According to PBEsol+SOC, anticotunnite Li2O has a theoretical maximum bandgap in the neighbourhood of the Fermi energy of 5.656 eV and a theoretical energy separation between the highest filled and lowest empty states of 5.656 eV. Experimentally, Li2O (Fm-3m) has a band gap of 8.0 eV.
At the r2SCAN+SOC level, a tin substitutional on gallium in intermetallic TaV2Ga (P4/mmm) (12.5% Sn-doped) shows a DOS within ~0.4 eV of EF of 0.819 states/eV per atom.
At the PET-MAD-S 1.6+D3(BJ) (machine-learned potential) level, a neutral antimony antisite on the gallium site (site 1 of 6) in Ga6P4AsSb (Pm) (vs. pure elements, 24 atoms/cell) shows a defect formation energy of 2.91 eV.
At the r2SCAN+rVV10 level, NaBa3RuO6 (R-3c) (remark: not the ground state) shows a theoretical maximum bandgap in the neighbourhood of the Fermi energy of 1.172 eV and a theoretical energy separation between the highest filled and lowest empty states of 1.172 eV.
According to r²SCAN, intermetallic SrTiPt2Al (I-4m2) has a DOS within ~0.4 eV of EF of 0.867 states/eV per atom.
According to r²SCAN, a sulfur substitutional on oxygen (site 2 of 3) in manganese tin oxide Mn4SnO8 (C2/m) (1 out of 16) (remark: not the ground state) has a theoretical maximum bandgap in the neighbourhood of the Fermi energy of 0.614 eV and a theoretical energy separation between the highest filled and lowest empty states of 0.614 eV.
According to HSE, a barium substitutional on strontium (10-fold site) in Sr4OCl6 (P63mc) (1 out of 16) has an a-axis length of 9.523 Å, a unit cell dimension c of 7.302 Å, a mean distance between the dopant and the closest atom of 2.470 Å and a per-atom volume change ΔV/V0 of 0.828 %.
According to r²SCAN, an iron substitutional on aluminum (site 1 of 2) in intermetallic RhNiAl2 (P4/mmm) (1 out of 12) has a substitution energy E_sub of 1.51 eV.